DFT results

PbGe3S2Te2 in R-3m by GGA-PBEsol (remark: doubtful: the gap is so narrow that the bands may be inverted) → reciprocal of the direction-averaged inverse hole effective mass 0.058 m₀
MoNb4Si3C8 in P3m1 by PET-OMat-S (machine-learned potential) → G_VRH 56.41 GPa, polycrystalline Young's modulus (Hill) 153.8 GPa, elastic stiffness coefficient c11 288.1 GPa, elastic stiffness coefficient c12 122.2 GPa, elastic stiffness coefficient c13 124.1 GPa, elastic stiffness coefficient c33 375.1 GPa
PdIr3Ce2Si4 in P-4m2, at 7.5 GPa by r²SCAN → spin polarisation of the electronic states near the Fermi level 29.47 %, largest local spin magnetic moment μ_spin 0.599 μ_B
SrSnO3 in Imma, +2% biaxial strain in the (100) plane, other dimensions held by HSE06 → theoretical Eg 3.00 eV; vs measured: unstrained SrSnO3 (Pnma): band gap = 4.0 eV (approximate value)
FeGa6Ge2 in P-62m, on the lattice of FeAl6Ge2 by MACE-MPA-0 (machine-learned potential) → G_VRH 10.64 GPa, polycrystalline Young's modulus (Hill) 30.84 GPa, elastic stiffness coefficient c11 130.2 GPa, elastic stiffness coefficient c12 120.0 GPa, elastic stiffness coefficient c13 87.06 GPa, elastic stiffness coefficient c33 99.19 GPa
CoNbSe2 in P-4m2, +2.4% biaxial strain in the (001) plane by r2SCAN+rVV10 → atomic volume 21.8 Å³ per atom
chalcopyrite cadmium silicon phosphide, -2.4% uniaxial strain along [110] by vdW-DF-cx → average electron effective mass 0.33 m₀
CoNi in Pm-3m by r²SCAN → net magnetic moment μ 1.34 Bohr magnetons per atom; vs measured: Co0.5Ni0.5 (alloy, fcc, Fm-3m): saturation moment per atom = 1.173 μB (298 K)
Ti2NbSiGe5 in C2 by r²SCAN → atomic volume 15.6 Å³ per atom
Mg3S2Te in P-3m1, -2% uniaxial strain along [11-20] by GGA-PBEsol → E_strain 2.589 meV per atom, stress along the uniaxial loading direction (positive for tension) -2.060 GPa
vanadium aluminum carbide MAX phase, +1.5% biaxial strain in the (10-10) plane by r²SCAN → atomic volume 12.1 Å³ per atom
zirconium germanate (ZrGeO4) in Cm by PBEsol+U → atomic volume 13.1 Å³ per atom; vs measured: ZrGeO4 (I41/a): volume = 10.41 Å³/atom (diffraction)
LaNaK2F6 in I4/m by PET-MAD-S 1.6 (machine-learned potential) → softest optical mode frequency at q = 0 (negative if unstable) -68.36 cm^-1
LiC2Se2 in C2/m by r²SCAN → reciprocal of the direction-averaged inverse hole effective mass 0.552 m₀
C2HgN2 in I-42d, at 4 GPa by r2SCAN+D3(BJ) → reciprocal of the direction-averaged inverse hole effective mass 2.416 m₀
Co6MoTi in P-6m2, -2% biaxial strain in the (0001) plane by SevenNet-l3i5 (machine-learned potential) → E_strain 11.04 meV per atom, average in-plane stress (tensile positive) -7.916 GPa